First-principles data

crystal & space group & functional & result & experiment \\
\hline
half-Heusler ZrCoSb & - & BLYP & isotropic shear modulus 67.1 GPa; isotropic Young's modulus 169 GPa; isotropic Poisson's ratio 0.262; elastic constant C11 229 GPa; elastic constant C12 63.5 GPa; elastic constant C13 63.5 GPa & Young's modulus 207 GPa (sound velocities) \\
Ni3Si & Pm-3m & DFT-r2SCAN & isotropic shear modulus 119 GPa; isotropic Young's modulus 306 GPa; elastic constant C11 353 GPa; elastic constant C12 189 GPa; elastic constant C13 189 GPa; elastic constant C33 353 GPa & Young's modulus 139.3 GPa \\
B1 CsF & - & AM05 & isotropic shear modulus 9.80 GPa; isotropic Young's modulus 25.6 GPa; isotropic Poisson's ratio 0.307; elastic constant C11 39.2 GPa; elastic constant C12 13.6 GPa; elastic constant C13 13.6 GPa & shear modulus 9.61 GPa (NaCl structure, polycrystal, 298 K, Voigt-Reuss-Hill average of single-crystal constants, from single-crystal elastic constants), Young's modulus 25.41 GPa (NaCl structure, polycrystal, 298 K, Voigt-Reuss-Hill average of single-crystal constants, from single-crystal elastic constants), Poisson's ratio 0.323 (NaCl structure, polycrystal, 298 K, Voigt-Reuss-Hill average of single-crystal constants, from single-crystal elastic constants), C11 44.06 GPa (NaCl structure), C12 12.45 GPa (300 K) \\
2H-SnS2 & P-3m1 & BEEF-vdW & isotropic shear modulus 14.8 GPa; isotropic Young's modulus 37.0 GPa; isotropic Poisson's ratio 0.251; elastic constant C11 106 GPa; elastic constant C12 26.6 GPa; elastic constant C13 5.8 GPa & - \\